Calculated properties

Experiment gives unstrained BaAl2O4 (P63) a band gap of 5.8 eV (approximate). r2SCAN gives BaAl2O4 in P6322 (-1.5% uniaxial strain along [0001]) a theoretical band gap of 4.47 eV. PET-OMat-S (machine-learned potential) gives Fe3Ni2Pt in P3m1, No. 156 (remark: without LO-TO splitting) a top zone-centre optical mode of 292 cm-1. HSE06 gives N4V3W in Cmm2, No. 35 an electronic DOS in a window of about ±0.2 eV centered on the Fermi energy of 0.186 states/eV per atom. r2SCAN predicts that AsB4N2P in R3m, No. 160 (uniaxial [11-20] strain of +2.4%) has a lowest zone-centre optic mode frequency (negative when imaginary) of 158.6 cm-1. r2SCAN gives Br6CdRbY in P312, No. 149 (remark: without LO-TO splitting) a top zone-centre optical mode of 201 cm-1. PBEsol predicts that ZrPdCu4 in F-43m has a Poisson's ratio νH in the Hill approximation of 0.318, a longitudinal wave velocity of the polycrystalline aggregate of 5.356 km s⁻¹, a polycrystalline transverse sound velocity of 2.769 km s⁻¹ and a ΘD (elastic) of 390.1 K. In the lab, unstrained As2Te3 (monoclinic, C2/m) shows a band gap of 1.0 eV (0 K). DD-r2SCANH gives alpha-As2Te3 in C2/m (+2% biaxial strain in the (001) plane) a theoretical minimum direct band gap of 0.637 eV. HISS gives AlTaTi in P63/mmc, No. 194 a volume of 16.4 Å^3/atom. r2SCAN gives BeCd2Mg2Se5 in Imm2, No. 44 a formation energy of -1.04 eV/atom. PET-MAD-S 1.6 (machine-learned potential) predicts that Hf2N2Ti in R-3m, No. 166 has a Hill-averaged shear modulus GH of 125.8 GPa, an aggregate Young's modulus Y (VRH) of 308.9 GPa, a c11 of 358.8 GPa, a c12 of 88.38 GPa, a c13 of 109.0 GPa and a c33 of 369.8 GPa. HSE06 gives As2GeMg in I-42d, No. 122 a theoretical band gap of 1.50 eV. HSE06 predicts that Ge2IrSr in R-3m, No. 166 (under biaxial strain of +2.25% in the (0001) plane) has a lowest zone-centre optic mode frequency (negative when imaginary) of 43.27 cm-1. r2SCAN gives Mg2Pt5Cu in I4/mmm an electrical resistivity at 300 K of 10.1 μΩ-cm. In experiments on unstrained AgAlO2 (Pna21), the band gap is 2.83 eV. vdW-DF3-opt1 gives AgAlO2 in Pna21, No. 33 (under biaxial strain of -1.2% in the (001) plane) a theoretical band gap of 0.84 eV. LDA predicts that CaAuCuSi2 in I-4m2 has a volume of 16.7 Å^3/atom. PET-OMAD-S+D3(BJ) (machine-learned potential) gives Ba4BrCl3Se2 in Cm, No. 8 a bulk modulus B of 36 GPa. HSE06 gives Ga3AlN3P in R3m (+2% biaxial strain in the (0001) plane, other dimensions held) a theoretical minimum direct band gap of 0.967 eV. MS2 gives TiNbGeC in P-6m2 an electronic DOS in a window of about ±0.2 eV centered on the Fermi energy of 0.559 states/eV per atom. LDA gives Cd3ZnSe3Te in Cm (+1.5% uniaxial strain along [100], other dimensions held) (remark: doubtful: the gap is so narrow that the bands may be crossed or inverted) a theoretical minimum direct band gap of 0.121 eV. r2SCAN gives AlGa6N8Sc in P-42m, No. 111 (remark: without LO-TO splitting) a top zone-centre optical mode of 757 cm-1. r2SCAN+D3(BJ)-ATM predicts that Zn2GeO4 in I-42m has a formation energy of -1.71 eV/atom. r2SCAN predicts that Bi2Ni in C2/m, No. 12 (uniaxial [001] strain of +0.8%) has an electronic DOS in a window of about ±0.2 eV centered on the Fermi energy of 0.459 states/eV per atom, a ΔE vs. the undeformed cell of 0.211 meV/atom and a σ (uniaxial, tension positive) of 0.428 GPa. HSE06 gives GaNiPt in P63/mmc, No. 194 an electronic DOS in a window of about ±0.2 eV centered on the Fermi energy of 0.225 states/eV per atom. Experimentally, Se2Zr (hexagonal, P-3m1) has a density of 5.48 g/cm³. r2SCAN gives Se2Zr in Pbca, No. 61 a density of 5.942 g/cm³, a ⟨dNN⟩ of 2.661 angstrom, a unit-cell parameter a of 6.491 angstrom, a unit-cell edge length b of 12.70 angstrom, a lattice parameter c of 6.761 angstrom and a ⟨dNN⟩ (Zr site, 7-fold coordination) of 2.764 angstrom. r2SCAN predicts that SrCaBeP2 in Cmc21 has a me* of 0.40 m_0. When BeS (F-43m) at ambient pressure is measured, the band gap is 5.5 eV. r2SCAN predicts that zinc-blende BeS in F-43m (at 1.5 GPa) has a theoretical band gap of 3.56 eV. rVV10 gives Zr2S2SeTe in P3m1 a lowest zone-centre optic mode frequency (negative when imaginary) of 25.24 cm-1. r2SCAN gives BPd2 in Pnnm, No. 58 (uniaxial [001] strain of +1%) a d_max from Pd to its first coordination shell of 2.130 angstrom and a mean lateral strain ε_lat of -0.333 %. HSE06 predicts that Ag2BiBr3Cl3Na in P1, No. 1 has a theoretical band gap of 3.69 eV. HSE06 predicts that Ag2Ga2Mg2S5Se in P1, No. 1 has an avg. distance from S to its 4 NNs of 2.440 angstrom. r2SCAN+rVV10 gives AlN7Sc6 in Immm, No. 71 (under biaxial strain of +0.8% in the (001) plane) a volume of 11.1 Å^3/atom. PBEsol gives AlAs3Ga4Sb2 in R3m, No. 160 (under biaxial strain of -1.2% in the (10-10) plane) a ΔE vs. the undeformed cell of 2.394 meV/atom and a half-trace of the in-plane stress tensor (compression negative) of -1.414 GPa.